Simulation summary

CuPt-ordered InGaP2(11-20) surface (R3m, #160), 8.0 Å film by r2SCAN => ionization potential 5.56 eV
tetragonal Si3 Sn1 (P-4m2, #115), neutral antisite Si on the Sn sublattice (SiSn), 32-atom cell, Si-rich by PBE => formation energy 0.16 eV
trigonal Al1 In1 N2(11-20) surface (P3m1, #156), 5.0 Å film by HSE06@PBE => ionization potential 5.97 eV
tetragonal S1 Se1 Sr2(110) surface (P4/mmm, #123), 15.5 Å film by HSE06@PBE => ionization potential 5.22 eV
orthorhombic Al5 Rh1 (Amm2, #38), neutral antisite Rh on the Al sublattice (RhAl) (site 3 of 5), 36-atom cell, Rh-rich by PBE (remark: doubtful: it includes the strain energy of another functional's geometry) => formation energy -2.54 eV
CaTaFe4 (F-43m), neutral Ta vacancy, 24-atom cell by PBEsol => mean outward shift of the defect site's first shell of neighbours 0.021 Å, largest shift of a host atom 0.488 Å
tetragonal As1 Ca1 Fe2 P1 (I4mm, #107), neutral antisite As on the P sublattice (AsP), 25-atom cell, from the pure elements by PBEsol => formation energy 0.94 eV
rhombohedral Bi2 Mg1 S6 Ti1 (R3, #146), Cd-on-Bi substitution (CdBi) (site 2 of 2), 1 in 6 by PBEsol => substitution energy 0.51 eV
t-hafnium oxide(100) surface, 7.1 Å film by PBE => ionization potential 5.93 eV
orthorhombic Ga1 In2 P3(010) surface (Imm2, #44), 12.1 Å film by HSE06@PBE => electron affinity 3.67 eV
trigonal Ga3 In1 S2 Se2 (P3m1, #156), neutral antisite Ga on the In sublattice (GaIn), 32-atom cell, from the pure elements by PET-OMat-S+D3(BJ) (machine-learned potential) => formation energy -0.29 eV
orthorhombic Mo1 W1(010) surface (Cmmm, #65), 11.2 Å film by PBE => work function 4.60 eV
SnPtS2Se2 (C2/m), sheet, 1 layer by HSE06@PBE => ionization potential 5.94 eV
GeSb2S2Te2 (R3m) by rVV10 => lattice constant a 4.140 Å, lattice constant c 40.03 Å
orthorhombic mercuric sulfate (HgSO4) (Pmn21, #31), nanosheet, 1 layer by LDA => calculated band gap 2.14 eV [lab value: bulk HgSO4 (Pmn21): band gap = 4.13 eV (298 K, UV-Vis-NIR transmittance)]
trigonal Ba1 Cd2 P2(10-11) surface (P-3m1, #164), 10.3 Å film by PBE0@PBE => electron affinity 2.14 eV